Simulation summary

Calculations on hexagonal SnHgSeTe in P63mc, No. 186 with RS-DDH yield a theoretical band-gap energy of 0.66 eV. Calculations on tetragonal SrCaSb in I4/mmm, No. 139 with DFT-HSE06 yield a theoretical band-gap energy of 0.62 eV. With TM, we obtain for tetragonal YScSi in I4/mmm, No. 139 a theoretical band-gap energy of 0.00 eV. With QSGW, we obtain for rhombohedral perovskite lanthanum aluminate a theoretical band-gap energy of 6.37 eV. In experiments on it, the band gap is 5.6 eV (perovskite). With DFT-r2SCAN, we obtain for orthorhombic Y2Pt2Ag in Immm, No. 71 (at the lattice parameters of Y2Pt2Cu) a theoretical band-gap energy of 0.00 eV. With DFT-r2SCAN, we obtain for tetragonal SrTi2Pt2 in I4/mmm, No. 139 a theoretical band-gap energy of 0.00 eV. Calculations on Rh2Co3Ni in C2/m with HSE12s yield a theoretical band-gap energy of 0.00 eV. Calculations on AgInTe2O8 in C2/m (on the lattice of AgInSe2O8) with mBEEF yield a theoretical band-gap energy of 0.38 eV. Calculations on tetragonal calcium tungstate in I41/a, No. 88 (+1.5% biaxial strain parallel to (001), zero out-of-plane strain) with mBJ yield a theoretical band-gap energy of 5.22 eV. With DFT (LDA), we obtain for trigonal LaZrTaO6 in P-31c, No. 163 a theoretical band-gap energy of 4.16 eV. Calculations on In3GaP4 in Amm2 (on the lattice of In3GaAs4) with DFT-HSE06 yield a theoretical band-gap energy of 0.84 eV. In experiments on In0.75Ga0.25P (P63mc), the band gap is 1.6 eV (nanostructure, 10 K, photoluminescence assigned to band-to-band emission). Calculations on 1T-tin diselenide in P-3m1, No. 164 with rVV10 yield a theoretical band-gap energy of 0.15 eV. As measured, it has a band gap of 1.0 eV (n-type). With DSH, we obtain for CaIrO3-type magnesium metasilicate a theoretical band-gap energy of 8.66 eV. In the lab, MgSiO3 (enstatite, Pbca) shows a band gap of 8.8 eV (300 K, normal-incidence specular reflectance). With AM05, we obtain for tetragonal diplatinum silicide ((100)-plane biaxial strain: +2.4%) a theoretical band-gap energy of 0.00 eV. With r²SCAN+D3(BJ), we obtain for triclinic AgAuN4Te2 in P-1, No. 2 a theoretical band-gap energy of 0.52 eV. Calculations on tetragonal Au4Ag2ZnCd in I4/mmm, No. 139 (uniaxial [110] strain of +3%) with DFT-PBEsol yield a theoretical band-gap energy of 0.00 eV. Calculations on monoclinic AgAuS in P21/m, No. 11 ((100)-plane biaxial strain: +2%) with rVV10 yield a theoretical band-gap energy of 0.49 eV. Calculations on monoclinic CsK2Rb2F5 in C2/m, No. 12 (uniaxial [001] strain of -1%) with revPBE0 yield a theoretical band-gap energy of 8.69 eV. With evGW0@r²SCAN, we obtain for rhombohedral KInC2O6 in R-3, No. 148 (+1.6% biaxial strain parallel to (0001), zero out-of-plane strain) a theoretical band-gap energy of 6.75 eV. Calculations on orthorhombic HfSnSe4 in Cmmm, No. 65 with DFT-HSE06 yield a theoretical band-gap energy of 0.00 eV. Calculations on orthorhombic Ti2CuAl3 in Cmmm, No. 65 (at the lattice parameters of Ti2PtAl3) with DFT-PBEsol yield a theoretical band-gap energy of 0.00 eV. Calculations on monoclinic Au3AlGa2O6 in C2/m, No. 12 (at the lattice parameters of Ag3AlGa2O6) with DFT-HSE06 yield a theoretical band-gap energy of 1.27 eV. Calculations on trigonal Cr2MoVN4 in P3m1, No. 156 ((0001)-plane biaxial strain: +1.6%) with HSEsol+SOC yield a theoretical band-gap energy of 0.00 eV. With evGW0@PBEsol, we obtain for Ba4BiAsO8 in Cmmm a theoretical band-gap energy of 2.90 eV. Calculations on hexagonal TiNbSiC in P-6m2, No. 187 (at the lattice parameters of TiNbGaC) with MS2 yield a theoretical band-gap energy of 0.00 eV. Calculations on AlO in I4/mmm with revPBE0 yield a theoretical band-gap energy of 4.47 eV. Calculations on ScGaAl2N4 in Cmmm (+2% biaxial strain in the (100) plane) with B3PW91 yield a theoretical band-gap energy of 3.80 eV. With r²SCAN+SOC, we obtain for trigonal NaCaLaBr6 in P3, No. 143 (-2.25% biaxial strain parallel to (11-20), zero out-of-plane strain) a theoretical band-gap energy of 3.52 eV. Calculations on CdAs2 in I4122 (-3% biaxial strain in the (110) plane) with DFT-HSE06 yield a theoretical band-gap energy of 1.02 eV. Measurements on unstrained CdAs2 (I4122) find a band gap of 1.0 eV (approximate value, crystalline). With DFT-HSE06, we obtain for tetragonal CZTS in I-4, No. 82 a theoretical band-gap energy of 1.31 eV. With DFT-HSE06, we obtain for tetragonal Li2HgBr4 in I-42m, No. 121 a theoretical band-gap energy of 3.48 eV. With DFT (LDA), we obtain for tetragonal MgZn4Se5 in I-4m2, No. 119 (-4.5% biaxial strain parallel to (001), zero out-of-plane strain) a theoretical band-gap energy of 1.98 eV.